Simulation summary

## BaTbPt4 (F-43m)
DFT (r2SCAN) results
V/N: 19.9 Å^3/atom

## CuAlGeSiP4 (I-4), neutral Cu vacancy, Cu-rich
DFT (r2SCAN) results
formation energy E$_f$: 1.65 eV

## Mg2AgIn (P4/mmm)
DFT (r2SCAN) results
E$_f$: -0.16 eV per atom

## hexagonal CuAuAl$_2$O$_4$ (copper gold aluminum oxide) (No. 187)
DFT (r2SCAN) results
G-modulus: 82 GPa
modulus of elasticity: 216 GPa

## triclinic Cl$_{12}$CsH$_{12}$N$_3$Sn$_4$ (No. 1)
r2SCAN+rVV10 results
incompressibility: 13 GPa

## monoclinic InAl$_4$N$_5$ (indium aluminum nitride) (No. 9)
hybrid DFT (HSE06) results
calculated energy band gap: 4.13 eV
experiment: Al0.8In0.2N (alloy, P63mc): band gap = 4.44 eV (film, in the basal plane, 300 K, spectroscopic ellipsometry)

## CaCu3Al4O12 (Im-3)
DFT (r2SCAN) results
calculated energy band gap: 0.00 eV

## tetragonal intermetallic FeNi$_6$Al (No. 123)
DFT (r2SCAN) results
max. atomic moment: 3.20 μ_B
saturation magnetisation μ_0M_s: 0.85 T
absolute DOS spin polarization at E$_F$: 48 %
energetic preference for ferromagnetism over the lowest-lying alternative ordering: 25 meV per magnetic atom

## LiRh2O4 (P2/m), (001) surface
DFT (r2SCAN) results
r²SCAN adsorption energy of O: 3.62 eV

## tetragonal MoO$_5$S (No. 85)
DFT (r2SCAN) results
G-modulus: 71 GPa
modulus of elasticity: 171 GPa

## orthorhombic CoMnO$_4$Si (No. 62)
r2SCAN+U results
mass density: 4.38 g/cc
ΔE vs. competing phases: -19 meV atom⁻¹

## trigonal ScIr$_2$O$_6$ (scandium iridium oxide) (No. 162)
DFT (r2SCAN) results
V/N: 11.3 Å^3/atom

## RuSi14H12 (P3), no spin
DFT (r2SCAN) results
E$_f$: 0.07 eV per atom

## tetragonal ClF$_6$LaTi (No. 129)
DFT (r2SCAN) results
self-trapping energy E$_{ST}$ for electrons: 1.30 eV
depth of the electron polaron state below the conduction band minimum: 2.65 eV
electron self-trapping energy at a metal or metalloid site: 1.30 eV

## tetragonal BeP$_2$ (beryllium phosphide) (No. 141)
r2SCAN+rVV10 results
calculated energy band gap: 0.00 eV

## monoclinic intermetallic FeCoSn (No. 11)
DFT (r2SCAN) results
calculated energy band gap: 0.00 eV

## trigonal intermetallic Co$_8$Al$_7$ (No. 164)
DFT (r2SCAN) results
calculated energy band gap: 0.00 eV

## triclinic Mg$_2$Hf$_5$O$_{12}$ (magnesium hafnium oxide) (No. 2)
hybrid DFT (HSE06) results
calculated energy band gap: 6.35 eV

## trigonal Hf$_{13}$Mo$_3$N$_{16}$ (hafnium molybdenum nitride) (No. 156)
DFT (r2SCAN) results
magnetic moment: 0.00 μB per atom

## orthorhombic TiSn$_7$O$_{16}$ (titanium tin oxide) (No. 71)
DFT (r2SCAN) results
V/N: 11.9 Å^3/atom

## orthorhombic B$_2$O$_4$Sn (No. 60)
DFT (r2SCAN) results
mass density: 4.20 g/cc
ΔE vs. competing phases: 38 meV atom⁻¹
atomisation energy per atom: 6.02 eV per atom

## orthorhombic Ca$_3$AlAs$_3$ (calcium aluminum arsenide) (No. 62)
r2SCAN+rVV10 results
magnetic moment: 0.00 μB per atom

## Ca4ScGaAl2O10 (P21/c), (411) surface
DFT (PBEsol) results
surface energy γ: 1.36 J/m²

## Mn2Cr(BO3)3 (C2/c)
hybrid DFT (HSE06) results
magnetic moment: 0.33 μB per atom

## Sn₃ZnAg₇GdTe₄Se₈ (#1)
DFT (r2SCAN) results
incompressibility: 37 GPa

## triclinic Al$_8$In$_8$S$_9$Se$_7$ (No. 2)
DFT (r2SCAN) results
G-modulus: 7 GPa
modulus of elasticity: 18 GPa

## hexagonal YZr$_3$N$_4$ (yttrium zirconium nitride) (No. 194), (10-10) facet
DFT (r2SCAN) results
surface energy γ: 1.81 J/m²

## trigonal Hf$_2$TiN$_3$ (hafnium titanium nitride) (No. 164), (10-12) facet, slab: large
RPBE results
E$_{ads}$(H) from RPBE: -0.44 eV

## GaHfOSe2 (R3m)
hybrid DFT (HSE06) results
calculated minimum direct band gap: 2.58 eV
calculated SOC-corrected band gap: 2.12 eV

## rhombohedral CuVO$_3$ (copper vanadium oxide) (No. 161), ion: O, by: vacancy, directions: 3
a learned potential (on structures that it relaxed and DFT didn't) results
E$_m$(V_O) for 3D percolation (MLIP): 0.32 eV

## orthorhombic SSc$_7$Si$_6$ (No. 59)
DFT (r2SCAN) results
magnetic moment: 0.00 μB per atom

## TaPaRb₂O₆ (#74)
DFT (r2SCAN) results
E$_f$: -3.05 eV per atom